triclinic Cu2MnV3(PO4)6 [#1] by r²SCAN+U → D(EF) 0.25 per eV per atom
monoclinic Sr2Cu2Ga3 [#12] by r2SCAN → D(EF) 0.36 per eV per atom
monoclinic Li4Mn3Fe3Te2O16 [#8] by r²SCAN+U → minimum Li–O interatomic distance 1.82 Å, minimum Mn–O interatomic distance 1.88 Å, minimum Fe–O interatomic distance 1.92 Å, minimum Te–O interatomic distance 1.92 Å
NaSn2 [C2/m] by r2SCAN → E_f -0.19 eV per atom; vs experimental value: formation enthalpy -62.75 kJ/mol, or -0.2168 eV/atom (298 K, acid solution calorimetry)